First-principles data

Within PBEsol, HfIrRhSn (space group I-4m2) is found to have a lowest optical phonon at the zone centre (negative if imaginary) of 110.3 cm⁻¹.

Within r²SCAN, the yttrium tin arsenide Y<sub>3</sub>SnAs<sub>4</sub> (space group Pm-3m) is found to have a formation energy of -1.3 eV per atom.

Within rVV10, As1 S3 Sb1 (space group Pmn2<sub>1</sub>) is found to have a formation energy of -0.3 eV per atom.

When InN (P63mc) is measured, the volume is 15.39 Å³/atom (diffraction). B1 indium nitride was studied in HSE06, where its volume equals 12 Å³ per atom.

Within PET-OMat-S (machine-learned potential), the Rh-Sn-Pb compound Rh<sub>10</sub>SnPb (space group C2/m) (ε_[100] = -1%, uniaxial) is found to have an energy relative to the unstrained cell of 0.897 meV/atom and a uniaxial stress, positive in tension of -1.887 GPa.

TiTa5C3 (space group R3) was studied in PBEsol, where its phonon-limited resistivity at 300 K equals 37 μΩ cm.

Within PBEsol, NbP2 (space group C2/m) is found to have a volume of 16 Å³ per atom.

Within PBEsol, Mo2Al (space group P63/mmc) is found to have a density of states within about 0.2 eV of the Fermi level of 0.821 states/eV per atom, a Drude plasma energy (mean over directions) of 4.951 eV, a Drude plasma energy (in the basal plane) of 4.941 eV, a Drude plasma energy (along c) of 4.972 eV, a resistivity times mean free path, ρλ (mean over directions) of 8.855 10⁻¹⁶ Ω m² and a resistivity times mean free path, ρλ (in the basal plane) of 8.464 10⁻¹⁶ Ω m².

Experiment gives HgIn2Te4 (I-4) a volume of 33.81 Å³/atom (diffraction). the mercury indium telluride HgIn<sub>2</sub>Te<sub>4</sub> (space group P-42m) was studied in optB88-vdW, where its volume equals 37 Å³ per atom.

the Sc-Zn-Sn compound Sc<sub>2</sub>Zn<sub>2</sub>Sn (space group Cmmm) was studied in HSE03, where its theoretical band gap equals 0.0 eV.

the Cd-Pt-Ag compound Cd<sub>2</sub>PtAg (space group P4/mmm) was studied in SevenNet-l3i5 (machine-learned potential), where its formation energy equals -0.2 eV per atom.

the La-Cu-Al compound La<sub>2</sub>CuAl<sub>3</sub> (space group Cm) was studied in r²SCAN, where its formation energy equals -0.5 eV per atom.

Within PBEsol, Cs2 Li1 Na1 Se4 Zn2 (space group C222) is found to have a volume of 26 Å³ per atom.

Within HSE06+D3(BJ), CH<sub>5</sub>NO<sub>2</sub> (space group Pc) (remark: without LO-TO splitting) is found to have a highest zone-center phonon of 3254 cm⁻¹.

In the lab, unstrained SrCl2 (Fm-3m) shows a band gap of 7.5 eV (Cl K and L2). Within HISS+SOC, fluorite-type strontium chloride (space group Fm-3m) (ε_[110] = -2.4%, uniaxial) is found to have a theoretical band gap of 7.3 eV.

C1 Mo2 N1 Ta2 (space group Pm) was studied in PBEsol, where its phonon-limited resistivity at 300 K equals 18 μΩ cm.